{"formula": "aluminum nitride", "sg": "Fm-3m", "case": "-2.4% biaxial strain parallel to (001)", "xc": "r2SCAN", "remark": "without LO-TO splitting", "highest zone-center phonon [cm⁻¹]": 567, "measured": "AlN (F-43m): highest zone-centre phonon 646 cm⁻¹ (film, infrared spectroscopic ellipsometry)"}
{"formula": "Au5Al3", "sg": "Cmmm", "xc": "PBEsol", "remark": "without LO-TO splitting", "highest zone-center phonon [cm⁻¹]": 294}
{"formula": "Ga3InP3Sb", "sg": "Amm2", "xc": "HSE06", "remark": "without LO-TO splitting", "highest zone-center phonon [cm⁻¹]": 353}
{"formula": "As3In6NP2", "sg": "P3m1", "xc": "PET-OMat-S (machine-learned potential)", "remark": "without LO-TO splitting", "highest zone-center phonon [cm⁻¹]": 477}
{"formula": "chalcopyrite copper gallium diselenide", "sg": "I-42d", "case": "biaxially strained by +1% in the (100) plane, cell otherwise fixed", "xc": "PET-OMat-S (machine-learned potential)", "remark": "without LO-TO splitting", "highest zone-center phonon [cm⁻¹]": 223, "measured": "unstrained CuGaSe2 (chalcopyrite, I-42d): highest zone-centre phonon 273 cm⁻¹ (single crystal, E mode, Raman)"}
{"formula": "Cd2Ge2P3Sb", "sg": "C2", "xc": "PBEsol", "remark": "without LO-TO splitting", "highest zone-center phonon [cm⁻¹]": 361}
{"formula": "CuNbNi6", "sg": "Cmmm", "xc": "PET-OMAD-S (machine-learned potential)", "remark": "without LO-TO splitting", "highest zone-center phonon [cm⁻¹]": 274}
{"formula": "Si2TiZr", "sg": "Amm2", "xc": "PBEsol", "remark": "without LO-TO splitting", "highest zone-center phonon [cm⁻¹]": 437}
{"formula": "CaIr2SiPb", "sg": "I4mm", "xc": "HSE12s", "remark": "without LO-TO splitting", "highest zone-center phonon [cm⁻¹]": 394}
{"formula": "NbO10P2Sb", "sg": "P4mm", "case": "-1.6% biaxial strain parallel to (001)", "xc": "PBEsol", "remark": "without LO-TO splitting", "highest zone-center phonon [cm⁻¹]": 1192}
{"formula": "BiO2SSc", "sg": "P4mm", "xc": "BEEF-vdW", "remark": "without LO-TO splitting", "highest zone-center phonon [cm⁻¹]": 505}
{"formula": "AsBr4Sb3Te4", "sg": "Cm", "case": "in the Te4Sb3AsI4 lattice", "xc": "PET-MAD-S 1.6+D3(BJ) (machine-learned potential)", "remark": "without LO-TO splitting", "highest zone-center phonon [cm⁻¹]": 193}